DFT results

Q: What does LDA give for AgScO2 (No. 123) (remark: doubtful)?
A: The density of states within about 0.2 eV of the Fermi level is 0.393 states/eV per atom.

Q: What does optB88-vdW give for TaVW2 (Pmmm) (on the lattice of TaTiW2)?
A: The density of states within about 0.2 eV of the Fermi level is 0.953 states/eV per atom and the mean Fermi velocity is 4.826 10⁵ m/s.

Q: What does LAK give for TiTaC2 (No. 166)?
A: The density of states within about 0.2 eV of the Fermi level is 0.271 states/eV per atom and the mean Fermi velocity is 7.440 10⁵ m/s.

Task: estimate the PBE result for Ti2Mo3Ni (No. 8).
Answer: density of states within about 0.2 eV of the Fermi level 1.156 states/eV per atom

Q: What does PBE give for PbSi3Ge4 (No. 156)?
A: The density of states within about 0.2 eV of the Fermi level is 0.102 states/eV per atom.

Task: estimate the PBE result for IrCoAl2 (No. 123) ([001] axis strained uniaxially by +1.2%).
Answer: density of states within about 0.2 eV of the Fermi level 0.314 states/eV per atom, spin polarisation near the Fermi level 31.18 % and largest spin moment on one atom 0.299 μB

Task: estimate the PBE+D3 result for HgTe (P63/mmc).
Answer: density of states within about 0.2 eV of the Fermi level 0.480 states/eV per atom, mean Fermi velocity 6.858 10⁵ m/s and energy relative to the wurtzite structure 107.5 meV/atom

Q: What does PBE give for fcc Ca?
A: The density of states within about 0.2 eV of the Fermi level is 1.286 states/eV per atom, the Drude plasma energy (mean over directions) is 4.583 eV and the resistivity times mean free path, ρλ (mean over directions) is 11.50 10⁻¹⁶ Ω m².

Task: estimate the r2SCAN result for L21 MgNi2Sn.
Answer: density of states within about 0.2 eV of the Fermi level 0.483 states/eV per atom, mean Fermi velocity 6.684 10⁵ m/s, shear modulus (Hill average) 54.76 GPa, Young's modulus (Hill average) 144.0 GPa, elastic constant C11 165.5 GPa and elastic constant C12 112.0 GPa

Q: What does PBEsol give for RbFeCl3 (No. 194) (-1% (0001) biaxial strain)?
A: The density of states within about 0.2 eV of the Fermi level is 1.016 states/eV per atom, the spin polarisation near the Fermi level is -100 %, the largest spin moment on one atom is 3.462 μB, the energy relative to the unstrained cell is 0.968 meV/atom and the mean in-plane stress, positive in tension is -0.436 GPa.
Experiment gives unstrained RbFeCl3 (P63/mmc) an ordered moment of 2 μB (for Fe, 1.6 K, neutron powder diffraction).

Q: What does RPBE give for Ta2WGe6 (C222) (on the lattice of V2WGe6)?
A: The density of states within about 0.2 eV of the Fermi level is 0.298 states/eV per atom.

Q: What does revPBE give for NbMoN2 (P-3m1) (+3% biaxial strain in the (0001) plane, other dimensions held)?
A: The density of states within about 0.2 eV of the Fermi level is 0.486 states/eV per atom.